{"formula": "Mn₂Be₁₇", "sg": "#166", "xc": "r2SCAN", "average volume per atom [Å^3/atom]": 8.4}
{"formula": "RbNdS₂", "sg": "#166", "xc": "r2SCAN+rVV10", "average volume per atom [Å^3/atom]": 29.1, "observed": "volume = 29.06 Å³/atom (293 K, diffraction)"}
{"formula": "KVO3", "sg": "Cmcm", "xc": "r2SCAN", "average volume per atom [Å^3/atom]": 17.6, "observed": "KVO3 (Pbcm): volume = 15.87 Å³/atom (diffraction)"}
{"formula": "BaCo₂O₄", "sg": "#59", "xc": "r2SCAN+U", "average volume per atom [Å^3/atom]": 12.3}
{"formula": "Fe₃BO₆", "sg": "#62", "xc": "HSE06", "average volume per atom [Å^3/atom]": 9.5, "observed": "volume = 9.57 Å³/atom (diffraction)"}
{"formula": "U₃AsN₄", "sg": "#166", "xc": "r2SCAN", "average volume per atom [Å^3/atom]": 15.4}
{"formula": "Na₂RhCdIn", "sg": "#160", "xc": "r2SCAN+rVV10", "average volume per atom [Å^3/atom]": 20.2}
{"formula": "CsHgCl₃", "sg": "#152", "xc": "r2SCAN+rVV10", "average volume per atom [Å^3/atom]": 30.8, "observed": "CsHgCl3 (P21/c): volume = 31.11 Å³/atom (diffraction)"}